Compound, Space group, System, Method, Remark, Result, expt.
TiO, P-62m, "-2.4% biaxial strain in the (10-10) plane, other dimensions held", r2SCAN meta-GGA, -, density of states within about 0.2 eV of the Fermi energy 0.100 states/eV per atom; strain-induced change in total energy 22.14 meV/atom; mean biaxial stress (tension positive) -15.17 GPa, -
Mg2Ge3, Pnnm, -, DFT (PBEsol), -, density of states within about 0.2 eV of the Fermi energy 0.341 states/eV per atom, -
LaNi3Cu2, P6/mmm, +2.4% biaxial strain in the (0001) plane, DFT-LDA, -, density of states within about 0.2 eV of the Fermi energy 0.570 states/eV per atom, -
Ti3TaIn2, P-3m1, -, r²SCAN+SOC, -, density of states within about 0.2 eV of the Fermi energy 0.712 states/eV per atom, -
Rh2Sn3Pb, Fmm2, at 12 GPa, r²SCAN-L, -, density of states within about 0.2 eV of the Fermi energy 0.378 states/eV per atom, -
ordered Sc2TiMg0.5Zn0.5N, I4/mmm, -, HISS, -, density of states within about 0.2 eV of the Fermi energy 0.362 states/eV per atom, -
MgPt2In, P4/mmm, -, LDA+SOC, -, density of states within about 0.2 eV of the Fermi energy 0.282 states/eV per atom, -
IrNiCu, I4mm, at 2.5 GPa, MS0, -, density of states within about 0.2 eV of the Fermi energy 1.137 states/eV per atom; average electron speed at the Fermi level 3.074 10⁵ m/s, -
Heusler GdPd2In, -, -, DFT (PBEsol), -, density of states within about 0.2 eV of the Fermi energy 0.557 states/eV per atom; average electron speed at the Fermi level 6.273 10⁵ m/s; degree of spin polarisation around EF -1.18 %; largest atomic spin magnetic moment 6.997 Bohr magnetons, -
YTiNb2Ge2, P4mm, on the lattice of YScNb2Ge2, optB86b-vdW, -, density of states within about 0.2 eV of the Fermi energy 0.883 states/eV per atom, -
Co4N, Pm-3m, -3% biaxial strain in the (111) plane, AM05, -, density of states within about 0.2 eV of the Fermi energy 1.337 states/eV per atom; degree of spin polarisation around EF -70.11 %; largest atomic spin magnetic moment 1.878 Bohr magnetons; strain-induced change in total energy 21.77 meV/atom; mean biaxial stress (tension positive) -11.91 GPa, "Co4N (Pm-3m): ordered moment = 1.43 μB (film, for Co, 300 K, XMCD)"
V2In, I4/mmm, -, DFT (PBEsol), -, density of states within about 0.2 eV of the Fermi energy 0.710 states/eV per atom; average electron speed at the Fermi level 3.443 10⁵ m/s; G_Hill 90.83 GPa; polycrystalline Young's modulus (Hill) 226.0 GPa; C11 248.2 GPa; C12 119.2 GPa, -
V2Nb2CN3, P4mm, on the lattice of Ti2Nb2CN3, WC, -, density of states within about 0.2 eV of the Fermi energy 0.757 states/eV per atom, -
costibite CoSbS, -, -, GAM, -, density of states within about 0.2 eV of the Fermi energy 0.203 states/eV per atom, -
In3SbTe2, P-3m1, -, DFT-LDA, -, density of states within about 0.2 eV of the Fermi energy 0.300 states/eV per atom, -
HfCdGa2, P4/mmm, -, DFT (PBEsol), -, density of states within about 0.2 eV of the Fermi energy 0.325 states/eV per atom; average electron speed at the Fermi level 7.667 10⁵ m/s; G_Hill 51.57 GPa; polycrystalline Young's modulus (Hill) 133.1 GPa; C11 162.9 GPa; C12 81.06 GPa, -
Hf2PdIn, P4/mmm, -, r2SCAN meta-GGA, -, "density of states within about 0.2 eV of the Fermi energy 0.716 states/eV per atom; average electron speed at the Fermi level 4.091 10⁵ m/s; isotropically averaged Drude plasma energy 4.560 eV; ħω_p,ab 4.439 eV; free-carrier plasma energy in the c direction 4.793 eV; ρ0λ averaged over transport directions 12.30 10⁻¹⁶ Ω m²", -
Co4Al3Sn, P4/mmm, on the lattice of Co4Al3Ge, HSE06 hybrid DFT, -, density of states within about 0.2 eV of the Fermi energy 0.231 states/eV per atom; degree of spin polarisation around EF 8.93 %; largest atomic spin magnetic moment 0.983 Bohr magnetons, -
Nb4AsP3, Pmm2, -1.5% biaxial strain in the (001) plane, r2SCAN meta-GGA, -, density of states within about 0.2 eV of the Fermi energy 0.141 states/eV per atom; strain-induced change in total energy 8.693 meV/atom; mean biaxial stress (tension positive) -5.646 GPa, -
ZrMo3C2N2, Pmmm, on the lattice of ZrNb3C2N2, TM, -, density of states within about 0.2 eV of the Fermi energy 0.687 states/eV per atom, -
Zr2PtPd, Amm2, -, WC, -, density of states within about 0.2 eV of the Fermi energy 0.543 states/eV per atom; average electron speed at the Fermi level 3.576 10⁵ m/s, -
hexagonal HfB2, -, "+3% uniaxial strain along [11-20], other dimensions held", MN12-SX, -, density of states within about 0.2 eV of the Fermi energy 0.086 states/eV per atom, -
α-Sn, Fd-3m, -, r²SCAN+rVV10, -, density of states within about 0.2 eV of the Fermi energy 0.028 states/eV per atom, -
VW3CN3, Pmm2, -, r²SCAN+SOC, -, density of states within about 0.2 eV of the Fermi energy 0.401 states/eV per atom, -
Y4P3Sb, Cmmm, -, OFR2, -, density of states within about 0.2 eV of the Fermi energy 0.105 states/eV per atom, -
Pt2NiGa, P4/mmm, +2.25% shear strain between [001] and [100], HSE12s, "doubtful: the cells may be in different spin or electronic states, so their differences needn't come from the stated change", density of states within about 0.2 eV of the Fermi energy 0.196 states/eV per atom; degree of spin polarisation around EF -18.19 %; largest atomic spin magnetic moment 1.608 Bohr magnetons; strain-induced change in total energy -26.05 meV/atom, -
ZnRhCuSi, F-43m, -, DFT (PBEsol), -, density of states within about 0.2 eV of the Fermi energy 0.410 states/eV per atom; average electron speed at the Fermi level 7.390 10⁵ m/s; isotropically averaged Drude plasma energy 6.939 eV; ρ0λ averaged over transport directions 7.768 10⁻¹⁶ Ω m², -
B4N2PAs, P3m1, +1.5% shear strain between [11-20] and [0001], MS-B86bl, -, density of states within about 0.2 eV of the Fermi energy 0.050 states/eV per atom; strain-induced change in total energy 0.991 meV/atom; shear stress component 2.215 GPa, -
TaW2MoP4, P3m1, -, HISS, -, density of states within about 0.2 eV of the Fermi energy 0.290 states/eV per atom, -
ZrTaIr6, P4/mmm, -, DFT-LDA, -, density of states within about 0.2 eV of the Fermi energy 0.517 states/eV per atom, -
VOsPt2, P4/mmm, -, optB88-vdW, -, density of states within about 0.2 eV of the Fermi energy 0.899 states/eV per atom; average electron speed at the Fermi level 3.578 10⁵ m/s; degree of spin polarisation around EF 32.33 %; largest atomic spin magnetic moment 0.422 Bohr magnetons, -
LaZnAsN, R3m, -, BLYP, -, density of states within about 0.2 eV of the Fermi energy 0.719 states/eV per atom; average electron speed at the Fermi level 2.734 10⁵ m/s, -